Relaxed structures from a DFT study of Gd on La's site in LaAlO3 (R-3c)

They can include metastable forms and reference structures, such as a clean host or a free molecule. Learned potentials proposed many of the starting structures, and made any amorphous part.

A periodic cell (Al16GdLa15O48, charge +2), relaxed in DD-RSH-CAM with forces of up to 0.13 eV/Å left:
80
Lattice="-5.3688 3.0997 8.7405 -5.3688 -3.0997 -8.7405 0 -6.1993 8.7405" pbc="T T T"
Gd -5.38 -3.352 -5.333
O -6.572 -2.356 -3.498
O -5.271 -4.698 -3.244
O -3.915 -2.402 -3.222
Al -5.368 -3.093 -2.212
La -5.365 -6.157 -1.197
O -6.812 -3.832 -1.214
O -5.461 -1.503 -1.185
La -8.033 -1.602 -1.115
La -2.728 -1.589 -1.15
O -4.123 -3.814 -0.959
Al -2.69 -4.647 -0.01
O -6.602 -5.603 0.845
O -9.29 -0.867 0.879
O -3.897 -0.814 0.902
O -2.52 -3.091 1.13
La -5.352 -3.028 1.066
O -3.956 -5.427 1.196
O -7.896 -3.184 1.163
O -6.6 -0.803 1.161
O -1.126 -0.676 1.255
O -4.786 -7.689 2.122
Al -5.492 -5.978 2.19
Al -8.053 -1.545 2.169
Al -2.658 -1.505 2.17
O -6.898 -6.745 3.212
La -2.671 -4.597 3.249
O -5.483 -4.52 3.177
O -9.517 -2.292 3.177
O -4.108 -2.245 3.169
O -8.205 0.028 3.198
O -2.767 0.089 3.173
O -4.239 -7.031 3.314
La -8.114 -4.604 3.296
La -5.338 -0.018 3.269
O -6.812 -2.245 3.427
O -1.428 -2.249 3.423
Al -5.378 -3.084 4.353
Al -0.02 -3.131 4.366
Al -8 1.459 4.368
O -9.351 -3.942 5.344
O -3.955 -3.931 5.276
O -6.594 0.704 5.279
O -2.667 -6.273 5.446
La -5.457 -6.179 5.511
O -6.651 -3.94 5.518
O -1.269 -3.95 5.524
La -8.018 -1.565 5.46
O -5.274 -1.622 5.529
La -2.729 -1.559 5.456
O -3.91 0.677 5.532
O -8.049 -6.271 5.604
Al -2.714 -4.648 6.529
Al -5.367 -0.028 6.531
Al -8.08 -4.646 6.572
O -4.12 -5.386 7.539
O -2.821 -3.048 7.538
O -6.814 -0.742 7.534
O -5.498 1.564 7.511
La -5.364 -3.087 7.618
O -8.152 -3.05 7.574
O -6.782 -5.383 7.749
O -9.543 -5.287 7.734
O -4.122 -0.721 7.799
O -1.414 -5.366 7.853
Al -5.367 2.926 8.631
Al -5.353 -6.198 8.714
Al -2.687 -1.571 8.718
O -6.619 -2.372 9.674
La -7.936 -4.668 9.789
La -2.76 -4.645 9.831
La -5.354 -0.044 9.814
O -5.271 -4.695 9.877
O -3.931 -2.365 9.921
Al -5.381 -3.1 10.918
O -6.854 -3.833 11.912
O -5.494 -1.503 11.942
O -4.179 -3.84 12.177
Al -2.689 -4.636 13.091
La -5.384 -3.115 14.153

A periodic cell (Al16GdLa15O48), relaxed in DD-RSH-CAM with forces of up to 0.17 eV/Å left:
80
Lattice="-5.3688 3.0997 8.7405 -5.3688 -3.0997 -8.7405 0 -6.1993 8.7405" pbc="T T T"
Al -5.367 -3.101 -8.732
Gd -5.341 -3.105 -5.496
Al -5.373 -6.185 -4.376
Al -2.698 -1.554 -4.376
O -6.549 -2.404 -3.537
O -5.245 -4.723 -3.178
O -3.891 -2.401 -3.165
Al -5.367 -3.102 -2.206
O -6.843 -3.793 -1.209
O -5.498 -1.486 -1.197
La -5.365 -6.196 -1.107
La -2.686 -1.562 -1.104
La -8.061 -1.545 -1.097
O -4.152 -3.819 -0.901
O -6.584 -5.478 0.897
O -9.27 -0.831 0.896
O -3.901 -0.832 0.897
La -5.371 -3.097 1.1
O -5.25 -7.841 1.22
O -3.899 -5.503 1.201
O -7.946 -3.165 1.184
O -2.556 -3.158 1.181
O -6.587 -0.841 1.197
O -1.19 -0.824 1.246
Al -5.372 -6.21 2.188
Al -8.065 -1.544 2.184
Al -2.676 -1.543 2.189
O -6.852 -6.903 3.158
O -5.487 -4.59 3.187
O -4.155 -2.258 3.168
O -9.554 -2.208 3.169
O -8.223 0.067 3.183
O -2.823 0.068 3.179
La -8.048 -4.665 3.269
La -2.688 -4.643 3.274
La -5.36 -0.003 3.267
O -4.175 -6.949 3.47
O -6.844 -2.268 3.458
O -1.464 -2.251 3.473
Al -5.371 -3.1 4.368
Al -2.675 1.543 4.359
O -9.273 -3.931 5.265
O -3.909 -3.925 5.278
O -6.589 0.723 5.266
O -2.569 -6.263 5.546
La -5.373 -6.199 5.459
O -5.255 -1.609 5.542
La -8.064 -1.546 5.46
La -2.682 -1.545 5.46
O -7.924 -6.272 5.551
O -1.216 -3.951 5.562
O -6.59 -3.938 5.562
O -3.889 0.702 5.569
Al -8.052 -4.649 6.552
Al -2.687 -4.649 6.552
Al -5.37 -0.002 6.552
O -4.149 -5.359 7.542
O -9.525 -5.349 7.543
O -6.84 -0.713 7.534
La -5.361 -3.104 7.637
O -8.173 -3.035 7.554
O -2.794 -3.038 7.557
O -5.497 1.61 7.564
O -6.83 -5.365 7.829
O -1.461 -5.375 7.838
O -4.152 -0.727 7.828
Al -5.37 -6.197 8.734
Al -8.053 -1.55 8.738
Al -2.689 -1.551 8.734
O -6.592 -2.38 9.642
La -8.061 -4.652 9.833
La -2.69 -4.647 9.834
La -5.373 0.014 9.835
O -5.252 -4.714 9.92
O -3.902 -2.396 9.933
Al -5.372 -3.098 10.919
O -6.85 -3.805 11.906
O -5.489 -1.476 11.92
O -4.157 -3.817 12.205
La -5.369 -3.101 14.208

A periodic cell (Al16GdLa15O48, charge +1, net moment 1 μB), relaxed in DD-RSH-CAM:
80
Lattice="-5.3688 3.0997 8.7405 -5.3688 -3.0997 -8.7405 0 -6.1993 8.7405" pbc="T T T"
Gd -5.429 -3.25 -5.476
O -6.541 -2.377 -3.53
O -5.251 -4.704 -3.215
O -3.877 -2.388 -3.159
Al -5.36 -3.096 -2.211
O -6.831 -3.806 -1.217
O -5.491 -1.493 -1.18
La -5.361 -6.174 -1.134
La -8.064 -1.574 -1.088
La -2.685 -1.558 -1.1
O -4.144 -3.826 -0.919
Al -2.687 -4.653 -0.003
Al -10.725 -0.018 0.017
O -6.593 -5.475 0.891
O -9.272 -0.835 0.901
O -3.908 -0.829 0.91
La -5.374 -3.082 1.08
O -3.912 -5.512 1.186
O -7.944 -3.16 1.167
O -2.576 -3.155 1.177
O -6.596 -0.817 1.201
O -1.188 -0.848 1.222
O -5.235 -7.848 1.334
Al -5.426 -6.163 2.147
Al -8.068 -1.541 2.177
Al -2.681 -1.542 2.175
O -6.861 -6.834 3.184
O -5.416 -4.616 3.202
O -4.138 -2.25 3.175
O -9.546 -2.228 3.167
O -8.253 0.083 3.195
O -2.764 0.075 3.166
La -8.062 -4.644 3.268
La -2.647 -4.602 3.261
La -5.332 0.001 3.269
O -4.156 -6.973 3.418
O -6.834 -2.278 3.437
O -1.447 -2.243 3.459
Al -8.039 -7.748 4.354
Al -5.364 -3.101 4.369
Al -8.007 1.501 4.395
O -9.291 -3.93 5.287
O -3.913 -3.898 5.295
O -6.577 0.731 5.283
La -5.44 -6.196 5.532
O -2.645 -6.245 5.469
O -6.603 -3.957 5.537
O -1.228 -3.949 5.549
La -8.05 -1.553 5.466
O -5.285 -1.608 5.538
La -2.705 -1.545 5.477
O -3.889 0.687 5.545
O -7.975 -6.276 5.575
Al -2.699 -4.64 6.545
Al -5.364 -0.004 6.549
Al -8.063 -4.642 6.556
O -4.14 -5.367 7.542
O -8.146 -3.033 7.55
O -9.518 -5.319 7.595
La -5.362 -3.09 7.638
O -2.784 -3.046 7.565
O -6.829 -0.697 7.551
O -5.461 1.613 7.553
O -6.804 -5.375 7.791
O -1.445 -5.383 7.83
O -4.138 -0.734 7.807
Al -5.363 -6.197 8.742
Al -2.685 -1.552 8.728
O -6.6 -2.375 9.657
La -8.035 -4.655 9.806
La -2.699 -4.642 9.832
La -5.365 -0.016 9.814
O -5.255 -4.707 9.907
O -3.907 -2.389 9.928
Al -5.375 -3.104 10.922
O -6.848 -3.822 11.909
O -5.478 -1.485 11.928
O -4.156 -3.829 12.196
Al -5.367 -0.003 13.107
La -5.357 -3.094 14.207
